| Formula | Symmetry | System | Functional | Remark | Result | experiment |
|---|---|---|---|---|---|---|
| antiperovskite Ca3PbO | - | - | r2SCAN | - | formation energy -1.78 eV per atom | - |
| fcc Pt | - | - | AM05 | - | density of states within about 0.2 eV of the Fermi level 1.743 states/eV per atom; mean Fermi velocity 4.429 10⁵ m/s; shear modulus (Hill average) 70.40 GPa; Young's modulus (Hill average) 195.6 GPa; elastic constant C11 367.5 GPa; elastic constant C12 257.2 GPa | shear modulus 60.8 GPa (293 K), Young's modulus 171 GPa (298 K, commercially pure), C11 346.7 GPa (single crystal, 300 K), C12 245.8 GPa (single crystal, 300 K, inelastic X-ray scattering) |
| RuCrCN | P6_3mc | at 7.5 gigapascals | PBEsol | - | density of states within about 0.2 eV of the Fermi level 0.650 states/eV per atom | - |
| Sc3Ga2AlN6 | Cm | at 4 gigapascals | PET-OMat-S (machine-learned potential) | - | volume 12.3 Å³ per atom | - |
| Sc2AlGa3P6 | Cm | at 1.5 gigapascals | HSE06 | - | calculated band gap 0.00 eV | - |
| CoPd2NiGe4 | Pm | at 9 GPa | r2SCAN | - | calculated band gap 0.00 eV | - |
| B20 CoSi | P213 | +2.4% biaxial strain in the (111) plane | PBEsol | - | energy relative to the unstrained cell 16.26 meV/atom; mean in-plane stress, positive in tension 10.08 GPa | - |
| Mo3WTe8 | Imm2 | (010) biaxial strain, ε = -2% | r2SCAN+rVV10 | - | volume 25.0 Å³ per atom | - |
| Sb2S3 | P-3m1 | - | PBE+D3(BJ) | - | density 4.672 g/cm³; mean distance to the nearest neighbour 2.702 Å; lattice constant a 3.874 Å; lattice constant c 9.290 Å; mean distance from the Sb site to its 6 nearest neighbours 2.765 Å | Sb2S3 (orthorhombic, Pnma): density 4.64 g/cm³ |
| W2MoReS8 | Pmm2 | - | optB86b-vdW | doubtful: it includes the strain energy of another functional's geometry | formation energy -0.86 eV per atom | - |
| Fe2Co2Ni | R3m | (0001) biaxial strain, ε = -4.5% | MEAM (force field) | - | energy relative to the unstrained cell 60.01 meV/atom; mean in-plane stress, positive in tension -20.86 GPa | - |
| SrNbSbS6 | P312 | +3% axial strain in the [0001] direction | LDA | - | energy relative to the unstrained cell 1.955 meV/atom; uniaxial stress, positive in tension 0.859 GPa | - |
| In7As6Sb | I-4m2 | - | GFN1-xTB (tight binding) | without LO-TO splitting | highest zone-center phonon frequency 238 cm⁻¹ | - |
| MgCo3Ni3Sn6 | Cmm2 | - | PBEsol | - | lattice constant a 5.296 Å; lattice constant b 9.160 Å; lattice constant c 8.448 Å; density 8.829 g/cm³; mean distance to the nearest neighbour 2.632 Å; shortest distance from Ni to its first shell of neighbours 2.592 Å | - |
| β-Sn3N4 | - | - | PBE | - | density 5.698 g/cm³; mean distance to the nearest neighbour 2.051 Å; lattice constant a 8.939 Å; lattice constant c 3.471 Å; mean distance from the Sn site to its 4 nearest neighbours 2.060 Å | Sn3N4 (γ, spinel, Fd-3m): density 7.42 g/cm³ |
| ZnCdGeSiO6 | R3 | +3% axial strain in the [0001] direction | PBEsol | doubtful | hole mass (harmonic mean over directions) 2.218 m_e | - |
| rock-salt MgS | - | (001) biaxial strain, ε = +2% | GW (G0W0 from PBEsol) | - | calculated band gap 4.00 eV | - |
| Al3B5N8 | Pmm2 | - | rev-vdW-DF2 | - | calculated smallest direct gap 2.666 eV | - |
| WMoTe4 | - | ultrathin sheet | PBEsol | - | mean distance to the nearest neighbour 2.706 Å; height between the outermost atoms 3.613 Å; lattice constant a 3.494 Å; lattice constant b 6.052 Å; mean distance from the Te site to its 3 nearest neighbours 2.708 Å | - |
| Ta2AsP | P-6m2 | +3% axial strain in the [11-20] direction | PBEsol | - | volume 16.4 Å³ per atom | - |
| RuO2 | Pa-3 | - | r2SCAN | - | formation energy -1.16 eV per atom | RuO2 (P42/mnm): formation enthalpy -72.8 kcal/mol (298 K) |
| IrMn | P4/mmm | +1.5% axial strain in the [110] direction | PBEsol | doubtful | largest spin moment on one atom 1.094 μB | - |
| antifluorite Li2S | - | (001) biaxial strain, ε = +1% | AM05 | without LO-TO splitting | highest zone-center phonon frequency 377 cm⁻¹ | unstrained Li2S (Fm-3m): highest zone-centre phonon 373 cm⁻¹ (powder, Raman spectroscopy) |
| Se3Cl2 | P2_1/c | -2.4% axial strain in the [100] direction | SCAN | doubtful | hole mass (harmonic mean over directions) 1.999 m_e | - |
| Ca2AsBr | P-6m2 | - | PET-OMat-S (machine-learned potential) | - | bulk modulus 31 GPa | - |
| AlBN2 | Cm | at 12 gigapascals | LDA | - | calculated band gap 1.89 eV | - |
| HfTiO4 | P-3m1 | on the lattice of HfSiO4 | r2SCAN | - | calculated band gap 4.76 eV | HfTiO4 (orthorhombic, Pbcn): optical gap 3.42 eV (film, annealed, indirect allowed transition, XPS Hf:Ti 0.38:0.62, optical absorption) |
| MgCdCu2O4 | Pm | +2.4% [010]/[100] shear strain | PET-OMat-S (machine-learned potential) | - | energy relative to the unstrained cell 0.563 meV/atom; shear stress 0.557 GPa | - |
| 2H-CuGaO2 | P63/mmc | +3% biaxial strain in the (0001) plane, other dimensions held | PBEsol | - | calculated band gap 0.69 eV | unstrained CuGaO2 (delafossite): optical gap 3.6 eV (direct absorption edge) |
| GeSiO4 | I-4 | -3% biaxial strain in the (001) plane, other dimensions held | PBEsol | - | energy relative to the unstrained cell 5.377 meV/atom; mean in-plane stress, positive in tension -1.663 GPa | - |
| WMoSe3Te | P3m1 | - | PBE+D3(BJ) | - | volume 20.8 Å³ per atom | - |
| CdZn3Se4 | Cm | at 12 gigapascals | PBE | - | mean electronic relative permittivity 7.086; long-wavelength refractive index (mean over directions) 2.662 | - |